hexagonal CoPdAs (space group P-62m, #189) was studied in anisotropic Eliashberg theory in r2SCAN, where its r2SCAN superconducting critical temperature from the anisotropic Eliashberg equations equals 0.0 K.
orthorhombic ScSbF6 (space group Ama2, #40) was studied in r2SCAN+rVV10, where its density ρ equals 4.28 g/cm3, its energy above the convex hull of competing phases equals 52 meV atom⁻¹ and its atomisation energy per atom equals 4.88 eV per atom.
rhombohedral CoCrO4H2 (space group R-3m, #166) was studied in r2SCAN+U, where its enthalpy of formation equals -1.54 eV per atom.
La2ZnS4 (space group Pnma) was studied in r2SCAN+rVV10, where its density ρ equals 4.61 g/cm3 and its atomisation energy per atom equals 5.22 eV per atom.
triclinic RhTaMoO7 (space group P-1, #2) was studied in r2SCAN+rVV10, where its atomic volume equals 11.3 A^3/atom.
CrVO4-type GaPO4 (space group Cmcm, #63) was studied in DFT (r2SCAN), where its atomic volume equals 10.3 A^3/atom. In experiments on GaPO4 (P3121), the volume is 12.60 Å³/atom (173 K, diffraction).
Within DFT (r2SCAN), orthorhombic WFe2CoP2 (120) (space group Pmn21, #31) is found to have a surface energy σ of 1.68 J m-2.
Within DFT (r2SCAN), NdRu2O5 (space group Pnma) is found to have an enthalpy of formation of -1.91 eV per atom.
ScWGe2 (space group Pnnm) was studied in DFT (r2SCAN), where its atomic volume equals 17.3 A^3/atom.
The (11-2) surface of Ti2Mn3Al (space group C2/m) was studied in DFT (r2SCAN), where its surface energy σ equals 1.87 J m-2.
Within hybrid DFT (HSE06), monoclinic FeTiO3F (space group Cc, #9) is found to have an average altermagnetic spin splitting (HSE06) of 0.142 eV.
Within r2SCAN+rVV10, triclinic Ag3AlP2 (space group P1, #1) is found to have an atomic volume of 18.6 A^3/atom.
Within DFT (r2SCAN), orthorhombic Cr5PdGa6 (001) (space group Immm, #71) is found to have a work function Φ of 4.43 eV.
tetragonal ScMg2Si2 (space group P4/mmm, #123) was studied in DFT (r2SCAN), where its net magnetic moment μ equals 0.00 μ_B/atom.
Cr4TcMn5H10 (space group P4/mmm) was studied in DFT (r2SCAN), where its atomic volume equals 7.2 A^3/atom.
tetragonal BaSO4 (211) (space group P4/nmm, #129) was studied in r2SCAN+rVV10, where its IP equals 6.66 eV.
orthorhombic TaN2 (space group Cmcm, #63) was studied in DFT (r2SCAN), where its enthalpy of formation equals -1.02 eV per atom.
Within r2SCAN+U, monoclinic Cu3O4 (space group P21/c, #14) is found to have an enthalpy of formation of -0.62 eV per atom.
α-Ti (spin-restricted) was studied in DFT (r2SCAN), where its atomic volume equals 17.3 A^3/atom. When Ti (P63/mmc) is measured, the volume is 17.64 Å³/atom (diffraction).
orthorhombic ScNbF7 (space group Imma, #74) was studied in HSE06+D3 (remark: the magnetic order is undecided), where its largest site-resolved magnetic moment equals 0.44 Bohr magnetons, its magnetisation μ_0M equals 0.00 T and its magnetic energy difference ΔE = E_other − E_FM (lowest-energy other order) equals 0.0 meV per magnetic atom.
triclinic Na4WSe4S (space group P-1, #2) was studied in DFT (r2SCAN), where its enthalpy of formation equals -0.96 eV per atom.
tetragonal Li4Pt9H27 (space group P4/mmm, #123) was studied in DFT (r2SCAN), where its net magnetic moment μ equals 0.00 μ_B/atom.
orthorhombic AgCuPtS2 (space group Cmc21, #36) was studied in r2SCAN+rVV10, where its enthalpy of formation equals -0.23 eV per atom.
tetragonal Mn2Ga (space group I4/mmm, #139) was studied in DFT (r2SCAN), where its atomic volume equals 14.5 A^3/atom.
monoclinic PbZr3O2 (space group Pc, #7) was studied in r2SCAN+rVV10, where its density ρ equals 8.22 g/cm3, its energy above the convex hull of competing phases equals 90 meV atom⁻¹, its atomisation energy per atom equals 6.48 eV per atom and its DOS at the Fermi level equals 0.29 per eV per atom.
hexagonal Sc2Co12P7 (space group P-6, #174) was studied in DFT (r2SCAN), where its density ρ equals 7.08 g/cm3, its energy above the convex hull of competing phases equals 1 meV atom⁻¹, its atomisation energy per atom equals 4.95 eV per atom and its DOS at the Fermi level equals 0.36 per eV per atom.
Within r2SCAN+rVV10, AuSb4P5 (space group P2/m) is found to have an enthalpy of formation of 0.12 eV per atom.
Sr3AuPO2 (space group Pmm2) was studied in DFT (r2SCAN), where its density ρ equals 5.99 g/cm3, its energy above the convex hull of competing phases equals 126 meV atom⁻¹, its atomisation energy per atom equals 4.58 eV per atom and its DOS at the Fermi level equals 0.11 per eV per atom.
tetragonal GaMoO4 (space group I41/a, #88) was studied in DFT (r2SCAN), where its enthalpy of formation equals -1.97 eV per atom.
Within DFT (r2SCAN), cubic Ta26Ge (space group Im-3m, #229) (spin-restricted) is found to have a density ρ of 16.35 g/cm3, an atomisation energy per atom of 7.81 eV per atom and a DOS at the Fermi level of 1.181 per eV per atom.
Within r2SCAN+rVV10, trigonal MgCoSb2 (space group P-3m1, #164) is found to have an atomic volume of 20.3 A^3/atom.
K4Al14Sb9 (space group R3) was studied in DFT (r2SCAN), where its calculated VBM–CBM gap equals 0.00 eV.